At the r2SCAN level, RhPt₂Al₂ (space group I4/mmm, No. 139) shows an atomic volume of 14.1 A^3/atom.
At the r2SCAN+U+rVV10 level, γ-CrO(OH) (space group Cmc2₁, No. 36) shows an atomic volume of 8.8 A^3/atom. When CrO(OH) (Pmn21) is measured, the volume is 7.70 Å³/atom (diffraction).
According to r2SCAN+rVV10, Na₂Mn₅As₄ (space group I-42m, No. 121) has an atomic volume of 21.3 A^3/atom.
According to HSE06, NaCN (space group Imm2) has an atomic volume of 16.4 A^3/atom.
According to r2SCAN, Sr₆CuS₃ (space group R3m, No. 160) (no spin) has an atomic volume of 34.1 A^3/atom.
According to HSE06+D3, SnP₂Se₃S₃ (space group R3, No. 146) has an atomic volume of 23.1 A^3/atom.
According to r2SCAN, TiWBe₄B₄ (space group Cmmm, No. 65) has an atomic volume of 8.2 A^3/atom.
At the r2SCAN+U level, WF₄ (space group Fmmm, No. 69) shows an atomic volume of 12.9 A^3/atom.
According to r2SCAN, SmRhGe₃ (space group I4mm, No. 107) has an atomic volume of 19.2 A^3/atom.
According to r2SCAN, Li₄GdHg₄ (space group I4/mmm, No. 139) has an atomic volume of 19.5 A^3/atom.
According to r2SCAN, Os3Sb2As4 (space group P21/c) (no spin) has an atomic volume of 18.6 A^3/atom.
At the r2SCAN level, PdBi (space group R3, No. 146) shows an atomic volume of 21.9 A^3/atom. Measurements on PdBi (P63/mmc) find a volume of 22.04 Å³/atom (diffraction).
According to r2SCAN, BaP₂N₄ (space group P-31m, No. 162) has an atomic volume of 13.2 A^3/atom.
According to PBE, ZrAs (space group Pnma, No. 62) has an atomic volume of 19.4 A^3/atom. When ZrAs (P63/mmc) is measured, the volume is 20.16 Å³/atom (diffraction).
At the r2SCAN+U level, MnVO4 (space group Cm) shows an atomic volume of 10.5 A^3/atom.
According to r2SCAN+rVV10, Pb(OH)2 (space group Pna21) has an atomic volume of 13.2 A^3/atom.
At the r2SCAN level, Gd₆CoBi₂ (space group P-62m, No. 189) shows an atomic volume of 28.6 A^3/atom.
At the r2SCAN level, Ca₃Ni₅Si (space group P-3m1, No. 164) shows an atomic volume of 15.3 A^3/atom.
At the r2SCAN level, Pa₂ZnAs₄ (space group I-42d, No. 122) shows an atomic volume of 22.2 A^3/atom.
According to r2SCAN, Fe₂ThPaN₄ (space group P4/mmm, No. 123) has an atomic volume of 12.3 A^3/atom.
At the r2SCAN+rVV10 level, NbS₃ (space group P2₁/m, No. 11) (no spin) shows an atomic volume of 18.6 A^3/atom.
At the r2SCAN level, Ca (space group P4₁32, No. 213) shows an atomic volume of 44.2 A^3/atom. Experimentally, Ca (Fm-3m) has a volume of 43.63 Å³/atom (299 K, diffraction).
According to PBE, CrB-type ScSi (space group Cmcm, No. 63) (no spin) has an atomic volume of 18.1 A^3/atom.
According to r2SCAN, Ba7Rh2O11 (space group I4/mmm) has an atomic volume of 17.1 A^3/atom.